| compound | symmetry | lab value | theory | result |
|---|---|---|---|---|
| ZnBr2 | P3121 | - | DFT-r2SCAN | pressure derivative of the highest zone-centre vibrational frequency 5.88 cm⁻¹ per GPa; mode Grüneisen parameter of the highest-frequency zone-center phonon 0.27; pressure slope dν/dP of the highest-wavenumber Raman band 5.88 cm⁻¹ per GPa; smallest zone-centre mode Grüneisen parameter γi (ω > 50 cm⁻¹) 0.05; bulk modulus under hydrostatic pressure 10 GPa; highest Γ-point phonon frequency without LO–TO splitting 227 1/cm |
| RbScP2O7 | R3m | - | DFT-r2SCAN | pressure derivative of the highest zone-centre vibrational frequency 8.20 cm⁻¹ per GPa; mode Grüneisen parameter of the highest-frequency zone-center phonon 0.82; pressure shift rate dν/dP of the highest-wavenumber Raman band 8.20 cm⁻¹ per GPa; smallest zone-centre mode Grüneisen parameter γi (ω > 50 cm⁻¹) -4.82; bulk modulus under hydrostatic pressure 113 GPa; highest Γ-point phonon frequency without LO–TO splitting 1122 1/cm |
| LaNaO2 | Fd-3m, #227 | - | DFT-r2SCAN | pressure derivative of the highest zone-centre vibrational frequency 4.31 cm⁻¹ per GPa; mode Grüneisen parameter of the highest-frequency zone-center phonon 0.65; pressure slope dν/dP of the highest-wavenumber Raman band 4.31 cm⁻¹ per GPa; smallest zone-centre mode Grüneisen parameter γi (ω > 50 cm⁻¹) 0.12; bulk modulus under hydrostatic pressure 71 GPa; highest Γ-point phonon frequency without LO–TO splitting 468 1/cm |
| Be2BaN2 | I4/mcm, #140 | - | DFT-r2SCAN | pressure derivative of the highest zone-centre vibrational frequency 11.22 cm⁻¹ per GPa; mode Grüneisen parameter of the highest-frequency zone-center phonon 1.09; pressure slope dν/dP of the highest-wavenumber Raman band 11.22 cm⁻¹ per GPa; smallest zone-centre mode Grüneisen parameter γi (ω > 50 cm⁻¹) -2.49; bulk modulus under hydrostatic pressure 98 GPa; highest Γ-point phonon frequency without LO–TO splitting 1001 1/cm |
| ZnPtLa4 | Pmn21, #31 | - | DFT-r2SCAN | pressure derivative of the highest zone-centre vibrational frequency 4.65 cm⁻¹ per GPa; mode Grüneisen parameter of the highest-frequency zone-center phonon 1.37; pressure slope dν/dP of the highest-wavenumber Raman band 4.65 cm⁻¹ per GPa; smallest zone-centre mode Grüneisen parameter γi (ω > 50 cm⁻¹) -0.79; bulk modulus under hydrostatic pressure 42 GPa; highest Γ-point phonon frequency without LO–TO splitting 142 1/cm |
| CsBrF | I4/mmm, #139 | - | DFT-r2SCAN | pressure derivative of the highest zone-centre vibrational frequency 8.39 cm⁻¹ per GPa; mode Grüneisen parameter of the highest-frequency zone-center phonon 0.60; pressure slope dν/dP of the highest-wavenumber Raman band 8.39 cm⁻¹ per GPa; smallest zone-centre mode Grüneisen parameter γi (ω > 50 cm⁻¹) 0.55; bulk modulus under hydrostatic pressure 19 GPa; highest Γ-point phonon frequency without LO–TO splitting 274 1/cm |
| beta-TaON | P21/c, #14 | highest zone-centre phonon = 835 cm⁻¹ (powder, Raman at ambient conditions) | DFT-r2SCAN | pressure derivative of the highest zone-centre vibrational frequency 3.74 cm⁻¹ per GPa; mode Grüneisen parameter of the highest-frequency zone-center phonon 1.29; pressure slope dν/dP of the highest-wavenumber Raman band 3.74 cm⁻¹ per GPa; smallest zone-centre mode Grüneisen parameter γi (ω > 50 cm⁻¹) -1.51; bulk modulus under hydrostatic pressure 291 GPa; highest Γ-point phonon frequency without LO–TO splitting 845 1/cm |
| fluorite-type ScH2 | Fm-3m | - | DFT-r2SCAN | pressure derivative of the highest zone-centre vibrational frequency 11.67 cm⁻¹ per GPa; mode Grüneisen parameter of the highest-frequency zone-center phonon 0.96; pressure slope dν/dP of the highest-wavenumber Raman band 11.67 cm⁻¹ per GPa; smallest zone-centre mode Grüneisen parameter γi (ω > 50 cm⁻¹) 0.96; bulk modulus under hydrostatic pressure 101 GPa; highest Γ-point phonon frequency without LO–TO splitting 1231 1/cm |